CuMgO₂ (P6̄m2) by PBE -> lowest Γ-point phonon frequency excluding acoustic modes (imaginary reported as negative) 213.1 cm^-1
TeMoSe₆ (Pmm2) by PBE -> volumetric mass density 4.073 g cm⁻³, average nearest-neighbor distance 2.460 Å, cell parameter a 4.473 Å, b-axis length 9.722 Å, cell length c 6.538 Å, mean first-shell distance at the Se site 2.544 Å
Hf₃GeO₈ (P4̄3m) by PBE -> enthalpy of formation -3.1 eV atom⁻¹
Sc₂MgS₄ thiospinel, started as I41/amd by r2SCAN -> cell parameter a 10.66 Å, volumetric mass density 2.656 g cm⁻³, average nearest-neighbor distance 2.488 Å, shortest interatomic distance involving Sc 2.588 Å [measured: a = 10.63 Å (spinel)]
TaYO₄ (P4̄m2), at 10 GPa by GW (G0W0@PBE) -> calculated band gap 3.6 eV [measured: TaYO4 (phase not stated) at ambient pressure: optical gap = 5.1 eV (absorbance spectrum)]
ordered LiTa₀.₅Nb₀.₅O₃ (R3), +0.8% biaxial strain in the (0001) plane by HSE06@PBE -> calculated band gap 5.5 eV
W₂Ge (Ibam) by PBE -> average DOS within approximately ±0.4 eV of the Fermi level 0.687 states/eV per atom
Ge3Si7 (R3m) by PBE (remark: without LO-TO splitting) -> ω_max(Γ) 489 cm^-1 [measured: Ge3Si7 (alloy, Fd-3m): highest zone-centre phonon = 499 cm⁻¹ (film, Raman)]
CsCl-type HgLa (Pm3̄m) by revPBE -> V/N 30 Å^3/atom [measured: volume = 28.85 Å³/atom (diffraction)]
ordered CoSi₀.₅Ge₀.₅ (Pmc2₁), +1.6% uniaxial strain along [100], other dimensions held by PBE -> average nearest-neighbor distance 2.319 Å, shortest Ge nearest-neighbour distance 2.343 Å, d_max from Ge to its first coordination shell 2.701 Å
InCsClBr (P4mm) by GW (G0W0@PBE) -> calculated minimum direct band gap 4.335 eV
Sr2FeBiO6 (Fm-3m) by r2SCAN (remark: not the ground state) -> largest local magnetic moment (spin contribution) 2.942 μB
AlAg₆Sb (Pmm2) by PET-OMAD-S (machine-learned potential) -> lowest Γ-point phonon frequency excluding acoustic modes (imaginary reported as negative) 59.34 cm^-1
AlFe₂Mn (I4/mmm), +1% biaxial strain in the (100) plane by PET-OMat-S (machine-learned potential) -> strain energy per atom 2.975 meV/atom, average of the two in-plane principal stresses (tension taken as positive) 4.059 GPa
ordered Hf₀.₅Zr₀.₅Cl₄ (P2), +2% biaxial strain in the (100) plane by PBE+D3(BJ) -> calculated band gap 3.6 eV
SnMn₃C (Pm3̄m) by WC -> average DOS within approximately ±0.2 eV of the Fermi level 0.733 states/eV per atom, degree of spin polarisation around EF -39.32 %, largest local magnetic moment (spin contribution) 0.987 μB [measured: ordered moment = 2.4 μB (cubic antiperovskite, powder, for Mn, neutron diffraction)]
NbSeTe (P6₃mc) by rev-vdW-DF2 -> average DOS within approximately ±0.2 eV of the Fermi level 1.018 states/eV per atom, Hill-averaged shear modulus GH 20.40 GPa, Young's modulus E in the Hill approximation 52.43 GPa, elastic constant C11 118.1 GPa, elastic constant C12 38.68 GPa, elastic constant C13 8.17 GPa
NbVCP (P6̄m2), -1.6% biaxial strain in the (10-10) plane by PBEsol -> average DOS within approximately ±0.2 eV of the Fermi level 0.379 states/eV per atom, strain energy per atom 9.106 meV/atom, average of the two in-plane principal stresses (tension taken as positive) -7.649 GPa
ordered CdS₀.₆Se₀.₄ (R3m), at 2 GPa by mBJ -> effective mass of electrons 0.22 m_0
Nb₂Ta₂CN₃ (I4/mmm), +3% biaxial strain in the (001) plane by PBEsol -> V/N 11 Å^3/atom
Cr₂S₃ (R3̄) by LDA -> V/N 15 Å^3/atom
cubic perovskite PbCsBr₃, +3% uniaxial strain along [110] by r2SCAN (remark: doubtful: the result may have an error that comes from the set-up or the analysis) -> effective mass of electrons 0.24 m_0
Mg2Cu (P6222) by PW91 -> average DOS within approximately ±0.4 eV of the Fermi level 0.320 states/eV per atom
HfTiO4 (C2/m) by LAK (remark: doubtful) -> effective mass of electrons 3.43 m_0
AlGa₂P₃ (R3) by PBE -> volumetric mass density 3.439 g cm⁻³, average nearest-neighbor distance 2.381 Å, cell parameter a 6.726 Å, cell length c 19.18 Å, mean distance d_avg of the 4 nearest atoms from the P site 2.384 Å
Mg2TlIn (F-43m) by r2SCAN -> average DOS within approximately ±0.2 eV of the Fermi level 0.382 states/eV per atom
Hf2ZrNbO8 (Pmm2) by PW91 (remark: doubtful) -> average DOS within approximately ±0.4 eV of the Fermi level 0.258 states/eV per atom
HfZrSi2O8 (I-4m2) by LDA (remark: doubtful: it includes the strain energy of another functional's geometry) -> enthalpy of formation -3.7 eV atom⁻¹
RbN₂ (I4/mmm), +1.5% biaxial strain in the (100) plane by PBEsol -> cell length c 6.938 Å, volumetric mass density 2.971 g cm⁻³, average nearest-neighbor distance 1.744 Å, shortest N nearest-neighbour distance 1.175 Å, d_max from N to its first coordination shell 1.175 Å, strain perpendicular to the (100) plane -1.799 %
stannite CdCu₂GeSe₄ (I4̄2m), -3.6% biaxial strain in the (001) plane, other dimensions held by r2SCAN -> calculated minimum direct band gap 0.393 eV [measured: unstrained CdCu2GeSe4 (α, stannite type, I-42m): band gap = 1.2 eV]
RuMgP₂ (R3m), at 4 GPa by r2SCAN -> average DOS within approximately ±0.2 eV of the Fermi level 0.800 states/eV per atom, average vF 3.602 10⁵ m/s
Y₈O₈STe₃ (P4/mmm) by PET-OMAD-S+D3(BJ) (machine-learned potential) -> V/N 17 Å^3/atom